Calculated properties

When Bi2Se3 (R-3m) is measured, the highest zone-centre phonon is 172 cm⁻¹ (rhombohedral alpha, single crystal, Raman spectroscopy). rhombohedral Bi$_{2}$Se$_{3}$ [R-3m, #166] was studied in r²SCAN+rVV10 (remark: without LO-TO splitting), where its highest zone-center phonon frequency equals 183 cm-1.
trigonal NbSi$_{5}$C$_{6}$ [P3m1, #156] was studied in GFN1-xTB (tight binding) (remark: without LO-TO splitting), where its highest zone-center phonon frequency equals 825 cm-1.
When unstrained Hf0.5Ti0.5O2 (Pbcn) is measured, the density is 7.21 g/cm³. Within DFT-LDA, tetragonal ordered Hf$_{0.5}$Ti$_{0.5}$O$_{2}$ [I-4m2, #119] ((001) biaxial strain, ε = +0.8%) is found to have a lattice constant a of 3.881 Å, a lattice constant c of 9.847 Å, a density of 6.502 g/cm³, a mean distance to the nearest neighbour of 1.965 Å, a shortest distance from O to its first shell of neighbours of 1.947 Å and a longest distance from O to its first shell of neighbours of 2.113 Å.
Within PET-OMat-S (machine-learned potential), Au3Cu3Sn2 [Amm2] (+4.5% uniaxial strain along [100], other dimensions held) is found to have an energy relative to the unstrained cell of 12.92 meV/atom and a uniaxial stress, positive in tension of 4.897 GPa.
monoclinic cadmium mercury zinc sulfide (Cd$_{3}$HgZn$_{2}$S$_{6}$) [Cm, #8] (ε_[100] = -1.2%, uniaxial) was studied in DFT (PBE), where its volume equals 24.1 Å³/atom.
Within DFT (PBE), rhombohedral lanthanum yttrium oxide (LaYO$_{3}$) [R3c, #161] is found to have a theoretical band gap of 4.30 eV.
rhombohedral BaTiO$_{3}$ [R3m, #160] was studied in DFT (PBEsol) (remark: doubtful: the result may have an error that comes from the set-up or the analysis), where its hole mass (harmonic mean over directions) equals 1.152 m_e.
A freestanding sheet of ordered PbS$_{0.5}$Se$_{0.5}$ (ε$_{yy}$ = +2%, other strain components zero, y in-plane and ⊥ shortest lattice vector) was studied in DFT (PBE) (remark: doubtful), where its electron affinity equals 3.02 eV.
As measured, Ti2N (I41/amd) has a volume of 12.58 Å³/atom (diffraction). δ′-Ti$_{2}$N was studied in GFN1-xTB (tight binding), where its volume equals 12.3 Å³/atom.
hexagonal tantalum molybdenum selenide (TaMoSe$_{4}$) [P-6m2, #187] was studied in DFT-LDA (remark: doubtful: it includes the strain energy of another functional's geometry), where its formation energy equals -0.76 eV/atom.
Cs2SnBrClI4 [I4mm] (-1.5% biaxial strain in the (001) plane) was studied in DFT (PBEsol), where its volume equals 39.6 Å³/atom.
Experiment gives unstrained Si3N4 (P63/m) a volume of 10.39 Å³/atom (150 K, diffraction). cubic Si$_{3}$N$_{4}$ ((001) biaxial strain, ε = -2.4%) was studied in GFN1-xTB (tight binding), where its volume equals 8.7 Å³/atom.
A15 Mo$_{3}$Ga ((001) biaxial strain, ε$_{∥}$ = +2%, ε$_{⊥}$ = 0) was studied in PET-MAD-S 1.6 (machine-learned potential), where its energy relative to the unstrained cell equals 17.02 meV/atom and its mean in-plane stress, positive in tension equals 9.091 GPa.
Within SevenNet-l3i5 (machine-learned potential), delta-Al$_{3}$Ni$_{2}$ (ε_[0001] = -0.8%, uniaxial) is found to have a volume of 13.8 Å³/atom.
CdGeAs4P2 [P-6m2] was studied in DFT (PBE), where its density of states within about 0.2 eV of the Fermi level equals 0.418 states/eV per atom.
Within PBE+U, orthorhombic nickel iron aluminum oxide (NiFeAlO$_{4}$) [Imma, #74] is found to have a largest spin moment on one atom of 4.290 μB.
rhombohedral sodium indium oxide (NaInO$_{2}$) [R-3m, #166] (ε_[11-20] = -1%, uniaxial) was studied in LAK (remark: doubtful), where its hole mass (harmonic mean over directions) equals 1.589 m_e.
cubic intermetallic TaMnCoAl [F-43m, #216] (ε_[110] = +1.5%, uniaxial) was studied in DFT (PBE), where its volume equals 13.3 Å³/atom.
monoclinic ordered Sc$_{0.875}$Al$_{0.125}$N [Cm, #8] (fixed In$_{7}$AlN$_{8}$ cell) was studied in r2SCAN meta-GGA, where its theoretical band gap equals 3.25 eV.
Al3PAs2 [P3m1] was studied in PBE+D3(BJ) (remark: without LO-TO splitting), where its highest zone-center phonon frequency equals 435 cm-1.
Within DFT (PBEsol), PbSrTi2O6 [P4mm] (-3% uniaxial strain along [110]) (remark: doubtful) is found to have a mean electron effective mass of 0.63 m_e.
Within PET-MAD-S 1.6 (machine-learned potential), orthorhombic intermetallic TiCuAl$_{4}$ [Cmme, #67] is found to have a bulk modulus of 95 GPa.
hexagonal chromium niobium sulfide (CrNbS$_{4}$) [P-6m2, #187] (under an applied pressure of 8 GPa) was studied in r2SCAN meta-GGA (remark: doubtful), where its density of states within about 0.2 eV of the Fermi level equals 0.429 states/eV per atom.
Experimentally, CuO2 (Fmmm) has a volume of 18.93 Å³/atom (diffraction). Within PBE+D3(BJ), CuO2 [Cmcm] is found to have a volume of 9.4 Å³/atom.
When MgZnO2 (alloy, P63mc) is measured, the band gap is 4.5 eV (film). Within HSEsol, MgZnO2 [R-3m] (+2% uniaxial strain along [0001]) is found to have a theoretical smallest direct gap of 3.876 eV.
Within CHGNet 0.3.0 (machine-learned potential), L12 Pt3Mn [Pm-3m] (on the lattice of Pt3Zn) is found to have a bulk modulus of 151 GPa.
orthorhombic tungsten molybdenum oxide (W$_{2}$MoO$_{9}$) [Cmmm, #65] ((001) biaxial strain, ε = -2.25%) was studied in PET-MAD-S 1.6 (machine-learned potential), where its volume equals 14.3 Å³/atom.
Experiment gives NaH (Fm-3m) a density of 1.396 g/cm³ (rock-salt) and a = 4.879 Å (fcc). Within DFT (PBEsol), rock-salt NaH is found to have a density of 1.445 g/cm³, a mean distance to the nearest neighbour of 2.398 Å, a lattice constant a of 4.796 Å and a mean distance from the Na site to its 6 nearest neighbours of 2.398 Å.
monoclinic AsAl$_{2}$BN$_{4}$ [Cm, #8] (under an applied pressure of 6 GPa) was studied in r2SCAN meta-GGA, where its volume equals 9.3 Å³/atom.
Experiment gives unstrained TiO2 (P42/mnm) a volume of 10.39 Å³/atom (300 K, diffraction). TiO$_{2}$-II [Pbcn, #60] ((100) biaxial strain, ε = +1.5%) was studied in Buckingham (force field), where its volume equals 10.1 Å³/atom.
Within PET-OMat-S (machine-learned potential), tetragonal hafnium vanadium oxide (HfVO$_{4}$) [P-4m2, #115] is found to have a volume of 10.5 Å³/atom.
Within MACE-MPA-0 (machine-learned potential), AlBi₂GaO₆ [R3, #146] (remark: without LO-TO splitting) is found to have a highest zone-center phonon frequency of 647 cm-1.